crystal & symmetry & system & functional & remark & result & experiment \\
\hline
Rh3Zn & I4/mmm & In substituting for Zn, 1 in 8 & HSE06 & doubtful: it includes the strain energy of another functional's geometry & substitution energy -0.1 eV & - \\
NiPt & P3m1 & (11-20) surface, 8.0 Å thin film & r2SCAN & - & work function 4.8 eV & - \\
MgZn3O4 & I4/mmm & (100) surface, 6.4 Å film & HSE06 & - & surface energy 0.8 J/m2 & - \\
Cs$_3$HSe$_2$O$_8$ phase III & - & P atom occupying an O lattice site (site 2 of 3), 3.12% P-doped & WC & - & net spin moment of the cell 1 μB; largest spin moment on one atom 0.767 μB & - \\
ZrNi$_2$Zn$_3$ & P6/mmm & neutral Ni-on-Zn antisite defect, 36-atom supercell, elemental reference states & PBEsol & - & formation energy 0.2 eV & - \\
La2Pd2Cu & Immm & neutral Cu vacancy, 40-atom cell & PBEsol & - & density of states within about 0.4 eV of the Fermi level 0.764 states/eV per atom & - \\
ZrTeSe4 & P2/m & Hf substituting for Zr, 1 in 4 & r²SCAN+D3(BJ) & - & median energy of the optical transitions 2.760 eV & - \\
Ti$_6$SiC$_2$ & P-6 & - & WC & - & density of states within about 0.4 eV of the Fermi level 0.665 states/eV per atom & - \\
RbK2IrH6 & Fm-3m & Sr substituting for Rb, 1 in 4 & HSE06 & doubtful: differences from other cells or methods may come from unequal k-meshes, smearings or other settings & computed widest gap near the Fermi level 3.465 eV; net spin moment of the cell 0.000 μB; largest spin moment on one atom 0.000 μB & - \\
Ca$_3$Ir$_2$B & C2/c & (100) surface, 4.5 Å thin film & PBEsol & - & surface energy 1.0 J/m2 & - \\
HgZnSeTe & P3m1 & (11-20) surface, 8.6 Å thin film & HSE06 & - & ionization energy 5.8 eV & - \\
MgYCuP$_2$ & P3m1 & In atom occupying a Mg lattice site, sublattice concentration 1/9 & PET-OMat-S (machine-learned potential) & - & substitution energy 1.4 eV & - \\
Ga6PAs5 & C2 & (100) surface, 11.9 Å film & HSE06 & - & computed smallest direct gap 1.604 eV & - \\
ZrVAg & P4/nmm & Nb atom occupying a vanadium lattice site, sublattice concentration 1/8 & r²SCAN+SOC & - & density of states within about 0.4 eV of the Fermi level 0.863 states/eV per atom & - \\
Nb$_5$V & C2/m & (010) surface, 13.6 Å thin film & HSE12s & doubtful: it includes the strain energy of another functional's geometry & surface energy 2.1 J/m2 & - \\
Al2W5 & R-3m & - & r2SCAN & - & lattice constant a 4.461 Å; lattice constant c 18.98 Å; density 14.82 g/cm³; mean distance to the nearest neighbour 2.644 Å; mean distance from W to its 8 nearest neighbours 2.718 Å & - \\
Hf5ZrN4O6 & Cm & neutral Hf vacancy (site 4 of 5), 32-atom cell, from the pure elements & AM05 & doubtful: it includes the strain energy of another functional's geometry & formation energy 13.6 eV & - \\
Ru$_3$Rh$_2$CoAl$_6$ & C2/m & Ag atom occupying a Ru lattice site (site 1 of 2), sublattice concentration 1/6 & LDA & doubtful: it includes the strain energy of another functional's geometry & substitution energy 0.9 eV & - \\
AlGa$_2$Si$_3$P$_3$ & Cm & - & HSE06 & - & volume 20 Å³/atom & - \\
BaSrOsRhO$_6$ & R3 & - & HSE06 & doubtful: it includes the strain energy of another functional's geometry & energy of mixing from Sr2OsRhO6 and Ba2OsRhO6 in the R-3 structure 9.955 meV/atom & - \\
TaGa2Al & I4/mmm & - & LDA & doubtful: it includes the strain energy of another functional's geometry & formation energy -0.2 eV/atom & - \\
Mg6InGa5 & C2/m & - & PBEsol & - & formation energy -0.1 eV/atom & - \\
In$_4$GaPSb$_4$ & Cm & neutral In-site vacancy (site 1 of 4), supercell size: 30 atoms & BEEF-vdW & - & computed gap between filled and empty levels 0.000 eV & - \\
Ti5In4Ga & P4/mmm & (110) surface, 4.1 Å film & r2SCAN & - & surface energy 1.4 J/m2 & - \\
MnCu$_2$Ga$_3$ & P4/mmm & - & PBEsol & - & density of states within about 0.4 eV of the Fermi level 0.424 states/eV per atom; spin polarisation near the Fermi level -5.78 %; largest spin moment on one atom 2.398 μB & - \\
NbW$_3$S$_8$ & Pm & sheet, 2-layer slab & LDA & - & density of states within about 0.2 eV of the Fermi level 0.305 states/eV per atom & - \\
KLaTa$_2$O$_6$ & Fm-3m & - & r2SCAN & - & lattice constant a 8.041 Å & - \\
LaPt & Fm-3m & - & PBEsol & - & density of states within about 0.2 eV of the Fermi level 0.501 states/eV per atom; mean Fermi velocity 7.243 10⁵ m/s & - \\
Zn6SSe2Te3 & Pm & neutral Se vacancy (site 1 of 2), 24-atom cell & PBEsol & - & mean outward shift of the defect site's first shell of neighbours -0.082 Å; largest shift of a host atom 0.791 Å & - \\
ordered KAlSe$_{0.5}$S$_{0.5}$Te & No. 5 & - & PET-OMAD-S (machine-learned potential) & - & elastic Debye temperature 193.1 K & - \\
lanthanum scandium oxide (LaScO$_3$) & P2$_1$/m & neutral La-on-Sc antisite defect, supercell size: 30 atoms & PBEsol & - & computed widest gap near the Fermi level 3.584 eV; computed gap between filled and empty levels 3.584 eV & undoped LaScO3 (Pnma): band gap 6.0 eV (onset of optical conductivity) \\
Ba$_2$HgSb$_2$ & Cmc2$_1$ & neutral Sb-site vacancy (6-fold site), supercell size: 30 atoms & HSE06 & doubtful: the k-mesh, or the interpolation on it, may be too coarse & computed widest gap near the Fermi level 0.484 eV & - \\